## tetragonal Sr4Ti3O10 (space group #139)
PET-MAD-S 1.6 (machine-learned potential) results
atomic volume: 12.6 Å³ per atom

## La2TbAg (space group I4/mmm)
DFT-PBEsol results
atomic volume: 28.8 Å³ per atom

## hexagonal TaWS4 (space group #187)
r²SCAN+D3(BJ) results
atomic volume: 18.7 Å³ per atom

## VAu (space group Pm-3m)
DFT-r2SCAN results
atomic volume: 16.4 Å³ per atom

## tetragonal ordered In0.25Ga0.5Al0.25As (space group #82)
PET-OMat-S (machine-learned potential) results
atomic volume: 25.1 Å³ per atom

## C4H6N6O3 (space group C2/c)
r²SCAN+D3(BJ) results
remark: doubtful
atomic volume: 9.4 Å³ per atom
lab value: volume 9.76 Å³/atom (100 K, diffraction)

## orthorhombic ZrPt2 (space group #71)
SOGGA results
atomic volume: 16.9 Å³ per atom

## monoclinic ordered Ag2Si0.5Ge0.5SeTe2 (space group #8)
PET-MAD-S 1.6 (machine-learned potential) results
atomic volume: 28.9 Å³ per atom

## rock-salt VN (space group Fm-3m), at 16 GPa
DFT-r2SCAN results
atomic volume: 8.3 Å³ per atom
lab value: VN (Fm-3m) at ambient pressure: volume 8.79 Å³/atom (diffraction)

## tetragonal MnGe2 (space group #123), non-spin-polarized
DFT (LDA) results
atomic volume: 14.1 Å³ per atom

## hexagonal CaAgBi (space group #186), external pressure of 2 GPa
r²SCANh results
atomic volume: 25.6 Å³ per atom

## trigonal HgSbAs (space group #156)
DFT-r2SCAN results
atomic volume: 27.3 Å³ per atom

## trigonal Zr2C (space group #164)
DFT-PBEsol results
atomic volume: 16.9 Å³ per atom

## monoclinic ordered Rb2Na0.5Li0.5BP2 (space group #8)
WC results
atomic volume: 27.3 Å³ per atom

## monoclinic C4H12CuN2O4 (space group #14)
rVV10 results
atomic volume: 8.4 Å³ per atom
lab value: volume 8.71 Å³/atom (295 K, diffraction)

## monoclinic CdPb2SnS4 (space group #12)
DFT (LDA) results
atomic volume: 22.9 Å³ per atom

## hexagonal Hf6CrSn2 (space group #189)
r²SCAN+rVV10 results
atomic volume: 20.7 Å³ per atom

## rock-salt ScN (space group Fm-3m)
DFT (LDA) results
atomic volume: 10.8 Å³ per atom
lab value: volume 10.94 Å³/atom (diffraction)

## tetragonal Ta2Co (space group #140), uniaxial [110] strain of -1.5%
EAM (force field) results
atomic volume: 15.7 Å³ per atom
lab value: unstrained Ta2Co (I4/mcm): volume 15.49 Å³/atom (diffraction)

## Ag5GaAs (space group P4/mmm)
DFT-r2SCAN results
atomic volume: 18.4 Å³ per atom

## CF5NS2 (space group P-1)
rev-vdW-DF2 results
atomic volume: 15.1 Å³ per atom
lab value: volume 15.72 Å³/atom (diffraction)

## monoclinic HfTi2Se6 (space group #12)
DFT-r2SCAN results
atomic volume: 24.3 Å³ per atom

## CsCl-type FeSi
PET-MAD-S 1.6 (machine-learned potential) results
atomic volume: 10.1 Å³ per atom

## cubic double perovskite ScPb2TaO6, external pressure of 6 GPa
DFT-PBEsol results
atomic volume: 12.9 Å³ per atom